Calculated properties

## CsTbCdTe$_3$ (space group Cmcm)
HSE06+D3 results
atomic volume: 35 Å³ per atom
experiment: volume = 37.03 Å³/atom (293 K, diffraction)

## dimanganese silicate (space group Pnma)
r²SCAN results
atomic volume: 12 Å³ per atom
experiment: volume = 11.62 Å³/atom (diffraction)

## Sc$_6$TeSe$_5$ (space group P$\bar{6}$m2)
r²SCAN results
atomic volume: 21 Å³ per atom

## Na$_3$Ba$_9$Pd$_2$ (space group P$\bar{3}$m1)
r²SCAN results
atomic volume: 54 Å³ per atom

## LaAg$_2$Bi$_2$ (space group Cmcm)
r²SCAN+rVV10 results
atomic volume: 26 Å³ per atom

## Cu$_2$Au$_6$Ga (space group P4$_2$/mnm)
r²SCAN results
atomic volume: 16 Å³ per atom

## Pa15VN16 (space group Im-3m), no spin
r²SCAN results
atomic volume: 15 Å³ per atom

## ZnIn$_2$SnP$_4$ (space group I$\bar{4}$)
r²SCAN results
atomic volume: 24 Å³ per atom

## KSrTa$_2$O$_6$ (space group P4/mmm)
r²SCAN+rVV10 results
atomic volume: 13 Å³ per atom

## Ti2VO4 (space group Fdd2)
r²SCAN+U+rVV10 results
atomic volume: 11 Å³ per atom

## TiW2Re (space group F-43m)
r²SCAN results
atomic volume: 15 Å³ per atom

## ZrCoGa (space group Imma)
r²SCAN results
atomic volume: 15 Å³ per atom